DFT results

ZrNb3Mn4Sb4 (space group P-43m, #215) by GGA-PBEsol -> G-modulus 69 GPa, Young modulus 178 GPa
VCu (space group P4/nmm) by r²SCAN -> cell volume per atom 12.6 Å3/atom
MnGeS3 (space group I-42d, #122) by r²SCAN+rVV10 -> maximum on-site magnetic moment 4.12 μ_B, magnetic polarization J 0.00 T, magnetic energy difference ΔE = E_other − EFM (lowest-energy other order) -113 meV per magnetic atom
TiRu2P3 (space group Pnma, #62) by r²SCAN+rVV10 -> formation enthalpy -0.80 eV atom⁻¹
MgTe (space group P-3m1, #164) by r²SCAN+rVV10 -> cell volume per atom 33.1 Å3/atom [experiment: MgTe (P63mc): volume = 33.00 Å³/atom (diffraction)]
BiMnRhSe4 (space group Pnma, #62) by r²SCAN+rVV10 -> calculated lowest direct bandgap 0.38 eV
MnTc2O6 (space group P-31m, #162) by r²SCAN -> net magnetic moment μ 0.00 μ_B/atom
Mg2SnGeO6 (space group P-31c, #163), spin-paired calculation by r²SCAN+U+rVV10 -> density 5.28 g/cm³
gamma-P3N5 (space group Imm2), no spin by r²SCAN+rVV10 -> cell volume per atom 9.2 Å3/atom [experiment: P3N5 (Imm2): volume = 9.25 Å³/atom (diffraction)]
(011)-oriented LiGaI4 surface (space group P21/c, #14) by r²SCAN+rVV10 -> γ_surf 0.12 J/m2
TaRh6Sb (space group Pmma, #51) by r²SCAN -> cell volume per atom 14.8 Å3/atom
Mn4Fe6O15 (space group C2/c, #15) by r²SCAN+U -> bulk modulus K 200 GPa
Sr5CoP4 (space group P-1, #2) by r²SCAN (remark: the magnetic order is undecided) -> net magnetic moment μ 0.07 μ_B/atom
Mn2Ir (space group Cmmm), (131) surface by r²SCAN -> WF 4.75 eV
RhNbO4 (space group P21212, #18) by HSE -> calculated band gap 2.59 eV
MgTi2VN4 (space group I-4m2, #119) by GGA-PBEsol -> formation enthalpy -1.50 eV atom⁻¹
(0001)-oriented MoRe3C2 surface (space group P-6m2, #187) by r²SCAN -> γ_surf 3.61 J/m2
fluorite-type SrCl2 by HSE -> calculated band gap 6.59 eV [experiment: band gap = 7.5 eV]
Cr2W2O9 (space group Pmmn, #59) by r²SCAN -> formation enthalpy -2.21 eV atom⁻¹
Pt3AlO2 (space group R-3m, #166) by r²SCAN (remark: the magnetic order is undecided) -> maximum on-site magnetic moment 0.30 μ_B, magnetic polarization J 0.07 T, magnitude of the spin polarisation of the Fermi-level density of states 17 %, magnetic energy difference ΔE = E_other − EFM (lowest-energy other order) 0.0 meV per magnetic atom
TaMn (space group P4/nmm, #129) by r²SCAN -> bulk modulus K 136 GPa
La4Co3Ru (space group R-3m, #166) by r²SCAN -> density 6.40 g/cm³, energy relative to the most stable decomposition products 88 meV per atom, atomisation energy per atom 4.59 eV atom⁻¹, density of states at the Fermi energy 0.76 per eV per atom
Hf3WN6 (space group P-1, #2), spin-paired calculation by r²SCAN -> formation enthalpy -1.40 eV atom⁻¹
Y2RuO5 (space group Pnma, #62) by r²SCAN -> net magnetic moment μ 0.00 μ_B/atom
MgSiO3 (space group P63/mmc, #194) by r²SCAN -> density 3.59 g/cm³, energy relative to the most stable decomposition products 302 meV per atom, atomisation energy per atom 5.75 eV atom⁻¹ [experiment: MgSiO3 (phase not stated): density = 3.192 g/cm³ (298 K, monoclinic crystals)]
SrCrCoPdP3 (space group C2/m, #12) by r²SCAN -> net magnetic moment μ 0.00 μ_B/atom
(211)-oriented Pb4OSe3 surface (space group Pm-3m, #221) by r²SCAN+rVV10 (remark: perhaps lowered by a distortion) -> γ_surf 0.25 J/m2
Co3Pd3C (space group P31m, #157) by r²SCAN (remark: the magnetic order is undecided) -> maximum on-site magnetic moment 1.75 μ_B, magnetic polarization J 0.73 T, magnitude of the spin polarisation of the Fermi-level density of states 37 %, magnetic energy difference ΔE = E_other − EFM (lowest-energy other order) 2 meV per magnetic atom
(301)-oriented AsCl5 surface (space group P4/nmm, #129) by r²SCAN+rVV10 -> E_vac − E_VBM 6.88 eV
Zn2OTe (space group Cm, #8) by r²SCAN+rVV10 -> formation enthalpy -0.94 eV atom⁻¹
VNiB (space group P-62m, #189) by r²SCAN -> net magnetic moment μ 0.00 μ_B/atom
GdIn3O6 (space group C2) by r²SCAN -> formation enthalpy -2.29 eV atom⁻¹